First-principles data

Compound  Space group  System  Theory  Result  expt.
NaNO  #12  -  vdW-DF-cx  enthalpy of formation -0.81 eV/atom  -
Nd3CuGeO7  #173  -  r2SCAN meta-GGA  volume per atom 13.3 A^3/atom  -
Cs4BaI6  P4/mmm  -  r2SCAN, of the electrons alone  optical birefringence 0.002; refractive index 1.831  -
Li2Mg5Ge2Te8  #164  -  r2SCAN+rVV10  enthalpy of formation -0.77 eV/atom  -
CaMgAl  #189  -  r2SCAN meta-GGA  total solar absorptance of a smooth, flat surface 34 %; −ε1/ε2 at 532 nm 0.70; reflectance (532 nm) 65 %; visible light transmittance of a film 10 nm thick 24 %  -
alpha-hafnium nitride bromide  -  -  HSE06+D3  theoretical minimum direct band gap 3.26 eV; volumetric mass density 7.38 g/cc; ΔE vs. competing phases 42 meV atom⁻¹  -
Y2IrC2  #139  -  r2SCAN+rVV10  ωp (maximum over directions) 4.12 eV; difference between the maximum and minimum plasma frequencies 1.27 eV  -
CuAu-ordered copper indium sulfide  #115  -  r2SCAN, at 300 K with vibrations  equilibrium volume at room temperature (r2SCAN + phonons) 21.44 A^3/atom  CuInS2 (I-42d): volume = 21.22 Å³/atom (diffraction)
K2Hg5Se6  P1  -  r2SCAN+rVV10  effective hole mass mh* along the direction of largest mass 6.27 m_0; VB1–VB2 splitting at the VBM 0.07 eV; closest approach in energy of the next band to the lowest conduction band in the vicinity of the CBM 1.05 eV; smallest separation ΔE_min to the next band for near-edge hole states 0.03 eV; splitting between the spin-up and spin-down conduction band minima 0.00 eV; energy separation between the VBM and the opposite-spin valence band edge 0.00 eV  -
CaPaPt2P2  #164  -  r2SCAN meta-GGA  Fermi velocity (RMS average) 2.45 10⁵ m/s  -
CoTaO4  #13  -  r2SCAN meta-GGA  volumetric mass density 8.40 g/cc; ΔE vs. competing phases 58 meV atom⁻¹; cohesive energy 6.30 eV/atom  -
osmium disulfide (OsS2)  #58  -  r2SCAN meta-GGA  enthalpy of formation -0.47 eV/atom  OsS2 (Pa-3): formation enthalpy = -35 kcal/mol (298 K)
Ga2NbSbO8  P2  -  r2SCAN meta-GGA  volumetric mass density 6.31 g/cc; ΔE vs. competing phases 10 meV atom⁻¹; cohesive energy 5.29 eV/atom  -
CALYO (CaYAlO4)  #107  -  at 0 K, r2SCAN+rVV10  largest component of the clamped Pockels tensor 2.70 pm/V; clamped Pockels figure of merit n³r maximised over direction 20.8 pm/V; maximum clamped n³r/ε (ε along the applied field) 1.36 pm/V  -
CaPt5P  #123  -  r2SCAN meta-GGA  net spin moment 0.00 μB per atom  -
NaScS2  #166  temperature: 300, bands: hse06, carriers: holes, doping: 19  perturbation theory (r2SCAN)  ε∞ (AMSET input) 5.5  -
Pt2PdSi  Cmcm  -  r2SCAN meta-GGA  volumetric mass density 14.73 g/cc; ΔE vs. competing phases 21 meV atom⁻¹; cohesive energy 5.61 eV/atom; density of states at the Fermi level 0.41 per eV per atom  -
Rb2Au2Cd  Immm  -  GGA-PBEsol  bulk resistivity at room temperature 15.2 μΩ-cm  -
Zr2BCl2  #164  -  optB86b-vdW  volumetric mass density 4.58 g/cc; ΔE vs. competing phases -60 meV atom⁻¹; density of states at the Fermi level 0.24 per eV per atom  -
NaYCS  #12  -  r2SCAN+rVV10  net spin moment 0.00 μB per atom  -
ZnGaBO4  I-4  -  HSE06 hybrid DFT  net spin moment 0.00 μB per atom  -
niobium arsenide (NbAs)  #109  -  vdW-DF3-opt2  net spin moment 0.00 μB per atom  -
RuRhCuSn  #216  -  GGA-PBEsol  volume per atom 14.4 A^3/atom  -
YScSe3  #63  -  HSE06 hybrid DFT  theoretical Eg 0.87 eV  -